First-principles data

Within r2SCAN meta-GGA, CoAuCu4Sn6 in P-3m1 (at p = 10 GPa) is found to have a volume per atom of 17.4 A^3/atom.

Within PET-OMat-S (machine-learned potential), In3AlN3Sb in P3m1 is found to have a volume per atom of 18.4 A^3/atom.

In2BiTe in P4/mmm was studied in GAM, where its volume per atom equals 35.2 A^3/atom.

Al2B2NAs3 in Amm2 was studied in HSE06 hybrid DFT, where its volume per atom equals 15.3 A^3/atom.

Within PET-OMat-S (machine-learned potential), Pd3Co2In2 in C2/m (under biaxial strain of -1.5% in the (100) plane) is found to have a volume per atom of 15.5 A^3/atom.

When C3H4I2O2 (P21/c) at ambient pressure is measured, the volume is 16.35 Å³/atom (130 K, diffraction). C3H4I2O2 in P21/c (at p = 1.5 GPa) was studied in HSE06+D3, where its volume per atom equals 14.9 A^3/atom.

When ZnGeN2 (Pna21) is measured, the volume is 11.40 Å³/atom (diffraction). Within PBEsol+D3(BJ), ZnGeN2 in R3m is found to have a volume per atom of 11.3 A^3/atom.

Fe5CoNi6 in Cmmm was studied in EAM (force field), where its volume per atom equals 11.3 A^3/atom.